Calculated properties

InCo3C (Pm-3m) by r²SCAN+rVV10 (remark: doubtful: a missing or small moment may come from starting with too little spin, or none) → volume 10.8 Å³/atom
MgSe (magnesium selenide) (Cmc21) by PET-OMAD-S (machine-learned potential) → volume 26.1 Å³/atom
Al2Ga3InAs6 (Pmm2) by DFT (PBEsol) → volume 23.6 Å³/atom
SnGaZn2Au4La2 (C222) by optB88-vdW → volume 22.4 Å³/atom
CdGeSe2 (P4/mmm) by SCAN+rVV10 → volume 22.3 Å³/atom
Y3ZnN (Pm-3m) by hybrid DFT (HSE06) → volume 21.8 Å³/atom
InPS4 (I-4) by DFT (LDA) → volume 22.5 Å³/atom; vs measured: volume = 23.87 Å³/atom (diffraction)
SnScTe (P4/nmm), (001) in-plane biaxial strain of -0.5% by TM → volume 24.2 Å³/atom
InKO2 (R3m) by PET-OMat-S (machine-learned potential) → volume 15.2 Å³/atom
Sb2Se2Te (R3m), -3% strain applied along the [0001] axis by r²SCAN+D3(BJ) → volume 28.3 Å³/atom; vs measured: unstrained Sb2Se2Te (R3m): volume = 28.79 Å³/atom (diffraction)
Sc8Si3C3 (C2) by DFT (PBEsol) → volume 16.6 Å³/atom
ordered In0.5Al0.5N (P3m1), +1.5% strain applied along the [0001] axis by DFT (r2SCAN) → volume 13.0 Å³/atom